Calculated properties

Crystal	Space group	System	Theory	Remark	Energy of formation [eV/atom]	measured
hexagonal VPt<sub>3</sub> intermetallic	No. 194	ferromagnetic order	HSE	-	-0.58	VPt3 (I4/mmm): formation enthalpy -110 kJ/mol (direct synthesis calorimetry at 1473 K)
rutile-type zirconium dioxide	No. 136	-	DFT-LDA	doubtful: it includes the strain energy of another functional's geometry	-3.78	ZrO2 (phase not stated): formation enthalpy -1080 kJ/mol (298 K)
rhombohedral Ba<sub>4</sub>TiRu<sub>3</sub>O<sub>12</sub> (barium titanium ruthenium oxide)	No. 166	-	MACE-MPA-0 (machine-learned potential)	-	-2.25	-
TaTiNi2	P4/mmm	-	PET-OMat-S (machine-learned potential)	-	-0.23	-
rhombohedral Al<sub>3</sub>NO<sub>7</sub>	No. 160	-	GGA-PBEsol	-	-2.11	-
hexagonal Sn<sub>4</sub>AlC<sub>2</sub>Se	No. 187	-	rSCAN	doubtful: it includes the strain energy of another functional's geometry	0.70	-
Ba2Ca2PBiS	I4mm	-	MACE-MPA-0+D3(BJ) (machine-learned potential)	-	-1.31	-
Ca2BiI	P4/mmm	-	HSE	doubtful: it includes the strain energy of another functional's geometry	-1.24	-
ThSF2	Pmmn	-	GGA-PBEsol	-	-3.37	-
orthorhombic NiVO<sub>4</sub> (nickel vanadium oxide)	No. 74	-	GAM	doubtful: it includes the strain energy of another functional's geometry	-1.14	-
monoclinic BaCuMnS<sub>3</sub> (barium copper manganese sulfide)	No. 11	-	r²SCAN	doubtful: it includes the strain energy of another functional's geometry	-1.23	-
trigonal TaNbPt<sub>4</sub> intermetallic	No. 164	-	r2SCAN+rVV10	doubtful: it includes the strain energy of another functional's geometry	-0.25	-